{"compound": "InAlSb2", "space_group": "R3m", "system": "(11-20) surface, 9.0 Å thick layer", "method": "DFT-PBEsol", "VBM depth below vacuum [eV]": 4.77}
{"compound": "Janus SnSSe", "space_group": "P3m1", "system": "sheet, 2 layers", "method": "DFT-HSE06", "remark": "doubtful", "VBM depth below vacuum [eV]": 6.87}
{"compound": "Ta2O5 (tantala)", "space_group": "Cmmm", "system": "(0 1 0) surface, 19.7 Å thick layer", "method": "DFT-PBE", "VBM depth below vacuum [eV]": 5.61}
{"compound": "AgCl (silver chloride)", "space_group": "P63mc", "system": "(10-10) surface, 14.5 Å thick layer", "observed": "AgCl (Fm-3m): ionisation energy 6 eV (photoemission threshold)", "method": "DFT-PBEsol", "VBM depth below vacuum [eV]": 6.38}
{"compound": "GaSb (gallium antimonide)", "observed": "shear modulus 34.2 GPa (isotropic average of measured elastic constants), Young's modulus 88 GPa (zincblende, isotropic polycrystal average), C11 88.42 GPa (zincblende, 298 K), C12 40.27 GPa, C44 43.16 GPa (298 K, ultrasonic wave velocities), Poisson's ratio 0.3 (sphalerite)", "method": "MACE-MPA-0 (machine-learned potential)", "modulus of rigidity (Hill average) [GPa]": 25.32, "aggregate Young's modulus Y (VRH) [GPa]": 64.81, "elastic constant C11 [GPa]": 69.12, "elastic constant C12 [GPa]": 39.08, "elastic constant C44 [GPa]": 35.92, "Poisson's ratio (Voigt–Reuss–Hill average)": 0.280}
{"compound": "TaNb3N4", "space_group": "Imm2", "method": "DFT-PBEsol", "DOS within ~0.2 eV of EF [states/eV per atom]": 0.198}
{"compound": "Mg2Cd4Zn4TeS9", "space_group": "Cm", "system": "close dopant pair", "method": "PET-OMAD-S (machine-learned potential)", "remark": "doubtful: the cells may differ in a second way, such as a distortion that only some of them made, so their differences needn't come from the stated change", "pair interaction energy E_int (negative values indicate attraction) [eV]": -0.943}
{"compound": "LaCu2Ge2", "space_group": "I4/mmm", "observed": "a = 4.265, c = 10.17 Å (CeAl2Ga2 type)", "method": "DFT-PBE", "lattice parameter along the a axis [Å]": 4.245, "c-axis length [Å]": 10.27, "calculated density [g cm⁻³]": 7.379, "average nearest-neighbor distance [Å]": 2.639, "shortest interatomic distance d_min [Å]": 2.483}
{"compound": "hcp lead", "system": "(0001) surface, 14.6 Å thick layer", "observed": "Pb (A1 (fcc), Fm-3m): work function 4.02 eV (thermionic emission)", "method": "DFT-PBE", "work function φ [eV]": 3.63}
{"compound": "TiNbSi4", "space_group": "F222", "method": "DFT-PBEsol", "remark": "doubtful: it includes the strain energy of another functional's geometry", "heat of formation [eV/atom]": -0.67}
{"compound": "LiFe6Si2Ge2", "space_group": "R3m", "method": "PW91", "DOS within ~0.4 eV of EF [states/eV per atom]": 0.755, "degree of spin polarisation around EF [%]": -57.27, "maximum local spin moment [Bohr magnetons]": 1.560}
{"compound": "Co3IrSi4", "space_group": "R3", "system": "Ga at the Si position (Ga_Si) (next to 6 Co, 1 Ir and 6 Si), substituted fraction x = 1/16", "method": "DFT-r2SCAN", "remark": "doubtful: the moment doesn't fit the electron count, so bands are partly filled on this k-mesh", "total spin moment per cell [Bohr magnetons]": 1.373, "maximum local spin moment [Bohr magnetons]": 0.322}
{"compound": "C15 HfV2", "space_group": "Fd-3m", "system": "W substituting for Hf, 25% W", "method": "DFT-r2SCAN", "DOS within ~0.4 eV of EF [states/eV per atom]": 1.665}
{"compound": "CuO (cupric oxide)", "system": "thin film exposing the (101) face, thickness ~8 Å, S replacing the outermost O atoms", "method": "AM05", "magnetic moment per atom [μB per atom]": 0.04}
{"compound": "Pt2Pd2Se6TeS", "space_group": "P1", "method": "PET-OMat-S (machine-learned potential)", "remark": "doubtful: it includes the strain energy of another functional's geometry", "heat of formation [eV/atom]": -0.26}
{"compound": "MgCdCr4Se8", "space_group": "F-43m", "method": "LDA (VWN)", "maximum local spin moment [Bohr magnetons]": 2.829}